AuCu3-type LaTl3 / PET-OMat-S (machine-learned potential) / mean atomic volume: 29.5 Å³/atom
FeCo3 (No. 25), -2% (010) biaxial strain / EAM (force field) / mean atomic volume: 10.9 Å³/atom
Ni6GeSi (No. 123), -2.4% (001) biaxial strain / GGA-PBEsol / mean atomic volume: 10.4 Å³/atom
InGaO3 (No. 8), uniaxial [001] strain of +0.8% / CHGNet 0.3.0 (machine-learned potential) / mean atomic volume: 12.6 Å³/atom [experiment: unstrained InGaO3 (P63/mmc): volume 11.42 Å³/atom (diffraction)]
CsAgMgSe2 (No. 115) / LDA / mean atomic volume: 29.1 Å³/atom
NaAsTe2 (No. 127), at 4.5 GPa / GGA-PBEsol / mean atomic volume: 23.1 Å³/atom
Sn2Te3S (No. 8), +1.5% (010) biaxial strain / rev-vdW-DF2 / mean atomic volume: 29.8 Å³/atom
Sb2CO5 (No. 44), at 4.5 GPa / PBE+D3(BJ) / mean atomic volume: 12.4 Å³/atom
Cd2Zn2S3Se (No. 156), uniaxial [1-100] strain of +3.6% / Stillinger-Weber (force field) / mean atomic volume: 23.2 Å³/atom
delta-hafnium dihydride / GGA-PBE / mean atomic volume: 8.8 Å³/atom [experiment: HfH2 (I4/mmm): volume 8.77 Å³/atom (diffraction)]
SnSiC2 (No. 156), -2.25% (0001) biaxial strain / MACE-MPA-0 (machine-learned potential) / mean atomic volume: 13.1 Å³/atom
WSiC2 (No. 186) / SevenNet-l3i5 (machine-learned potential) / mean atomic volume: 11.5 Å³/atom
Sn2SSe (No. 25), uniaxial [001] strain of +0.75% / SevenNet-0 (machine-learned potential) / mean atomic volume: 27.0 Å³/atom
Cu2MgWO6 (R3) / PET-OMat-S (machine-learned potential) / mean atomic volume: 10.9 Å³/atom
ScAlP2 (No. 156) / GGA-PBEsol / mean atomic volume: 22.9 Å³/atom
RuCo (No. 156), uniaxial [0001] strain of -0.8% / GGA-PBEsol / mean atomic volume: 11.9 Å³/atom
PtPd3SiGe3 (Pm) / LDA / mean atomic volume: 15.4 Å³/atom
BiSb3S6 (R3m) / SevenNet-l3i5+D3(BJ) (machine-learned potential) / mean atomic volume: 23.5 Å³/atom
BaSrYTaO6 (No. 216) / SevenNet-l3i5 (machine-learned potential) / mean atomic volume: 15.3 Å³/atom
HfMo3N4 (No. 10) / MACE-MPA-0 (machine-learned potential) / mean atomic volume: 10.6 Å³/atom
HfTiSi2 (Pmc21), +2.4% uniaxial strain along [100] / GGA-PBEsol / mean atomic volume: 15.9 Å³/atom
cubic perovskite strontium hafnate, at 3 GPa / GGA-PBE / mean atomic volume: 13.9 Å³/atom
InGaNAs (No. 156), uniaxial [0001] strain of +3% / PBE+D3(BJ) / mean atomic volume: 19.6 Å³/atom
LiF2H (No. 166), +2% (0001) biaxial strain / SCAN / mean atomic volume: 8.4 Å³/atom
sodium ferrite (No. 12), +0.8% (100) biaxial strain / SevenNet-l3i5 (machine-learned potential) / mean atomic volume: 11.1 Å³/atom [experiment: unstrained NaFeO2 (Pna21): volume 13.60 Å³/atom (diffraction)]
Ta3NbSe10 (Pm) / GGA-PBEsol / mean atomic volume: 31.0 Å³/atom
AuCuSn (No. 139) / PET-MAD-S 1.6 (machine-learned potential) / mean atomic volume: 18.2 Å³/atom
Sm2Fe4NiB4 (No. 12) / GGA-PBE / mean atomic volume: 12.4 Å³/atom
AlBAsSb (R3m), +1.5% biaxial strain in the (0001) plane / PET-OMat-S (machine-learned potential) (remark: doubtful: it relaxed to a cell whose proportions differ from the given one's by over 8%) / mean atomic volume: 21.1 Å³/atom
AuIn (No. 65), at 3 GPa / GGA-PBEsol / mean atomic volume: 19.6 Å³/atom
SiCO4 (P21) / GGA-PBEsol / mean atomic volume: 10.7 Å³/atom
Li4SiGeO6 (No. 8), uniaxial [001] strain of +1.2% / vdW-DF2 / mean atomic volume: 11.1 Å³/atom